Computed values

compound  symmetry  system  theory  remark  result  measured
spinel Fe2MnO4  -  -  GGA-PBE  not the ground state; doubtful  atomic volume 10.9 Å³/atom  volume = 10.96 Å³/atom (diffraction)
indium aluminum phosphide (In2AlP3)  P-3m1  -  GGA-PBE  -  DOS within ~0.4 eV of EF 0.423 states/eV per atom  -
ordered Sn0.25Si0.75(11-20) surface  R3m  film thickness: 8.1 Å, termination: H  GGA-PBE  -  electron affinity (EA) 3.52 eV  -
tin zinc selenide (SnZnSe2)  R3m  -  PBEsol+D3  -  formation energy from the elements -0.34 eV per atom  -
MgZnSe2  R-3m  Cu substituting for Zn, 1 in 7  GGA-PBE  -  lattice parameter a 3.844 Å; lattice constant c 18.79 Å; avg. dopant–NN distance (6 neighbors) 2.666 Å; volume change per atom -0.657 %  -
MoSSe  P3m1  -  PBE+D3(BJ)  -  lattice parameter a 3.210 Å; lattice constant c 24.77 Å  MoSSe (P3m1): a = 3.25 Å (film, 1 layer, 13 K, STM height profile)
zinc blende InAs  -  -  GFN1-xTB (tight binding)  -  atomic volume 28.2 Å³/atom  volume = 27.79 Å³/atom (diffraction)
Al2PSb  R3m  -  PET-MAD-S 1.6 (machine-learned potential)  -  atomic volume 24.8 Å³/atom  -
scheelite-type ZrGeO4(001) surface  -  film thickness 10.7 Å  DFT-LDA  -  ionisation energy 7.84 eV  -
alpha-Ga2O3(0001) surface  -  film thickness 9.0 Å  GGA-PBEsol  -  average nearest-neighbor distance ⟨dNN⟩ 1.881 Å; vertical distance between the film's topmost and bottommost nuclei 6.842 Å; minimum interatomic distance 1.782 Å  -
Mg2SnZn3S3Se3  P31m  Sb-for-Se substitution, 1-in-9 replacement  PBE+D3(BJ)  doubtful: it includes the strain energy of another functional's geometry  substitution energy 2.16 eV  -
ordered Hf0.5Zr0.5N(110) surface  P4/mmm  film thickness 4.5 Å  GGA-PBE  doubtful: it includes the strain energy of another functional's geometry  surface energy σ 1.48 J/m²  -
rh-In2O3  -  Cd-for-In substitution, x_Cd = 25%  GGA-PBE  -  total spin magnetic moment of the cell 1 μ_B; maximum local spin moment 0.109 μ_B  -
Au6CdZrSe3S3  R3  -  GGA-PBEsol  -  energy relative to the composition-weighted average of Au6CdZrSe6 and Au6CdZrS6 in their R3 forms 14.07 meV/atom  -
Cd5HgS3Te3  Pm  -  revPBE+D3(BJ)  -  CBM effective mass 0.07 m_0  -
1T-HfSe2  P-3m1  2D sheet, 3-layer slab  PBE0@PBE  -  computed smallest direct gap 3.032 eV  bulk HfSe2 (1T, P-3m1): smallest direct gap = 2.02 eV (reflectivity)
Ga3Al2As5  R3m  neutral As vacancy (site 3 of 5), 40-atom cell, from the pure elements  GGA-PBE  -  ΔEf 2.99 eV  -
Al3P2As(100) surface  I-4m2  film thickness 7.9 Å  vdW-DF-C09  -  ionisation energy 5.52 eV  -
Hg2PBr  R3m  -  GGA-PBE  -  atomic volume 31.7 Å³/atom  -
tantalum niobium nitride (TaNbN)  P31m  -  GGA-PBEsol  -  DOS within ~0.4 eV of EF 0.399 states/eV per atom  -
titanium vanadium molybdenum nitride (Ti4V3MoN4)  Pmm2  S-for-N substitution (site 2 of 4), x_S = 12.5%  GGA-PBEsol  -  DOS within ~0.4 eV of EF 0.743 states/eV per atom  -
BiSb3Se2Te4  Cm  -  PBE+D3(BJ)  -  formation energy from the elements -0.22 eV per atom  -
potassium mercury arsenide (KHgAs)  P6_3/mmc  (11-20) surface, film thickness 6.8 Å  GGA-PBEsol  -  surface energy σ 0.42 J/m²  -
zinc chloride (ZnCl2)  P4_2/nmc  2D sheet, 5-layer slab  PET-OMAD-S+D3(BJ) (machine-learned potential)  -  cleaving energy 0.27 J/m²  -